DFT results

According to DFT (r2SCAN), O at the N position (ON) (site 3 of 3) in Ti2HfCN2 [P-3m1] (1/16 substitution) has a density of states within about 0.4 eV of the Fermi level of 0.336 states/eV per atom. At the DFT (r2SCAN) level, V substituting for Ta in Ta2GaC MAX phase [P63/mmc] (1 in 16) shows a lattice constant a of 3.098 Å, a lattice constant c of 13.51 Å, a mean distance from the doped site to its 3 nearest neighbours of 2.079 Å and a change in volume per atom of -0.912 %. According to DFT (PBEsol), Ag3GaAl2 [Pmmn] has a lowest optical phonon at the zone centre (negative if imaginary) of 58.73 cm⁻¹. At the DFT (r2SCAN) level, the AgAl4 (1 0 1) surface [I4/mmm] (5.7 Å thick layer) shows a mean distance to the nearest neighbour of 2.685 Å, a distance between the film's outermost nuclei of 4.322 Å and a shortest distance between two atoms of 2.656 Å. According to PBEsol+DMFT, Ti3Co4Ag [C2/m] has a largest lasting moment of a d shell in the paramagnet of 0.244 μB, a largest instantaneous moment of a d shell of 1.618 μB and a mass enhancement of the quasiparticles of 1.405. According to DFT (r2SCAN), the Nb3IrPt2 (1 0 1) surface [P4/mmm] (5.5 Å thick layer) has a work function of 4.5 eV. At the SevenNet-l3i5 (machine-learned potential) level, CaRhFeAsP [C2] shows an energy of mixing from CaRhFeP2 and CaRhFeAs2 in the I-4m2 structure of -19.86 meV/atom. At the DFT (r2SCAN) level, ScHfAu4 [P4/mmm] shows a lattice constant a of 3.550 Å, a lattice constant c of 8.712 Å, a density of 15.29 g/cm³, a mean distance to the nearest neighbour of 2.882 Å and a shortest distance between two atoms of 2.876 Å. According to hybrid DFT (HSE06), Ge3Si7C2 [P3m1] has a density of states within about 0.4 eV of the Fermi level of 0.053 states/eV per atom. At the DFT-LDA level, CsKC2N10O4 [P1] (remark: doubtful: it includes the strain energy of another functional's geometry) shows a formation energy of -0.6 eV per atom. At the LAK level, wolframite-type NiMoO4 (remark: not the ground state) shows a largest spin moment on one atom of 1.669 μB. In the lab, NiMoO4 (C2/m) shows an ordered moment of 1.62 μB (for Ni, 1.5 K, neutron powder diffraction). At the MS-PBEl level, the HfFeP (1 0 0) surface [Pnma] (6.2 Å thick layer) shows a density of states within about 0.2 eV of the Fermi level of 0.728 states/eV per atom. According to DFT (PBEsol), Sr2NiF6 [P-3m1] (remark: doubtful) has an electron effective mass of 4.19 electron masses. According to DFT-LDA, the RhCo2 (0 0 1) surface [P4/nmm] (10.4 Å thick layer) has a work function of 5.3 eV. According to hybrid DFT (HSE06), the AgCuF3 (1 0 0) surface [Pnma] (5.5 Å thick layer) (remark: doubtful) has a largest spin moment on one atom of 0.823 μB. According to r²SCAN+SOC, Bi at the Co position (BiCo) in Co2C [Pnnm] (1/16 substitution) has a density of states within about 0.4 eV of the Fermi level of 0.856 states/eV per atom.